Computed values

## TlGaBi2 (P-4m2, #115), fixed InGaBi2 cell
vdW-DF-cx results
remark: doubtful
near-Fermi-level density of states (DOS, window half-width ≈ 0.2 eV): 0.452 states/eV per atom
Fermi velocity averaged over the Fermi surface: 7.042 10⁵ m/s

## C15 TaCo2 (Fd-3m, #227)
PBE results
volume per atom: 13 A^3/atom
observed: volume = 12.59 Å³/atom (diffraction)

## ZrCuPb2 (P4/nmm, #129), under biaxial strain of +1.2% in the (001) plane
PBEsol results
near-Fermi-level density of states (DOS, window half-width ≈ 0.2 eV): 0.519 states/eV per atom
total energy per atom referenced to zero strain: 2.797 meV/atom
avg. in-plane stress (+ = tension): 1.615 GPa

## Ti2CN (Imm2, #44)
PBE results
volume per atom: 10 A^3/atom

## SnSi3C2Ge2 (Pmm2), -0.75% uniaxial strain along [010]
PBE results
near-Fermi-level density of states (DOS, window half-width ≈ 0.2 eV): 0.343 states/eV per atom

## Ta3V3N4 (P4mm)
PBE results
volume per atom: 11 A^3/atom

## Li4Cu2Mn3F18 (C2, #5)
PBE+U results
volume per atom: 12 A^3/atom

## TaW6 (I4/mmm, #139), under biaxial strain of +0.75% in the (001) plane
PBE results
unit cell dimension a: 3.222 Å
c-axis length: 22.33 Å
theoretical density: 18.39 g/cc
average distance from each atom to its closest neighbor: 2.767 Å
minimum first-shell distance around W: 2.758 Å
longest W–X distance (X = first-shell neighbor): 2.811 Å

## MnGaAl3O7 (Cmme, #67)
PBE+U results
heat of formation: -2.6 eV per atom

## Y2GeSiO7 (C2/m, #12), -3% uniaxial deformation along [100], cell otherwise fixed
PBEsol results
remark: doubtful
hole effective mass mh* harmonically averaged over directions: 3.175 m_0

## YTaO4 (P-4m2, #115)
PBE results
calculated E_gap: 2.5 eV
observed: YTaO4 (P2/c): optical gap = 5.1 eV (at an unstated temperature, from absorption and luminescence, on a powder)

## NbCu (R-3m, #166)
SevenNet-l3i5 (machine-learned potential) results
minimum optical phonon frequency ω_min at the Γ point (imaginary modes negative): 91.43 cm-1